Calculated properties

AlB5Sb6 (P-6m2) / LDA (remark: doubtful) / electronic density of states near the Fermi level (within about 0.4 eV): 0.309 states/eV per atom
ordered Sn0.125Si0.875 (P-43m), uniaxial strain ε = +1.5% along [110] / GFN1-xTB (tight binding) (remark: without LO-TO splitting) / highest phonon wavenumber at q = 0 (without LO–TO splitting): 438 1/cm
Be (P6_3/mmc) / PBEsol / (ρλ)_c: 24.15 10⁻¹⁶ Ω m²
Zr5HfCN5 (P3m1), +1.5% uniaxial strain along [1-100] / AM05 / electronic density of states near the Fermi level (within about 0.4 eV): 0.293 states/eV per atom
tetragonal SiS2 (I-42d) / revPBE / mean atomic volume: 24.4 Å³ per atom; vs observed: volume 21.34 Å³/atom (diffraction)
demicheleite-(Cl) (BiSCl), uniaxial strain ε = +4.5% along [001] / optB88-vdW / calculated bandgap energy: 1.81 eV; vs observed: unstrained BiSCl (SbSI type, Pnma): band gap 1.89 eV
ordered NiSi0.75Ge0.25 (Pm), [100] axis strained by +3%, remaining dimensions unchanged / LAK (remark: doubtful: the k-mesh, or the interpolation on it, may be too coarse) / electronic density of states near the Fermi level (within about 0.2 eV): 0.265 states/eV per atom
Li2NbBiO6 (R3) / MACE-MPA-0 (machine-learned potential) (remark: without LO-TO splitting) / highest phonon wavenumber at q = 0 (without LO–TO splitting): 675 1/cm
Mg2CdZnO4 (Pm) / PBE (remark: doubtful) / mean high-frequency relative permittivity: 4.106 / zero-frequency electronic refractive index (directional average): 2.026
CsLi3S2 (P-3m1), -1% biaxial strain in the (0001) plane / r2SCAN / cell parameter a: 5.880 Å / calculated density: 1.883 g cm⁻³ / mean distance to the closest neighbouring atom: 2.490 Å / shortest bond length from S to its first coordination sphere: 2.222 Å / d_max from S to its first coordination shell: 2.222 Å
RuCoAl2 (Fm-3m), uniaxial strain ε = -1.6% along [111] / PBE / electronic density of states near the Fermi level (within about 0.2 eV): 0.510 states/eV per atom / avg. Fermi velocity vF: 4.696 10⁵ m/s / strain energy: 3.218 meV per atom / uniaxial stress σ (positive in tension): -5.230 GPa
SrAl2HfO6 (P4/mmm) / PBE / calculated density: 6.758 g cm⁻³ / mean distance to the closest neighbouring atom: 1.991 Å / cell parameter a: 3.709 Å / length of lattice vector c: 7.433 Å / mean distance between the hafnium site and the 12 closest atoms: 2.510 Å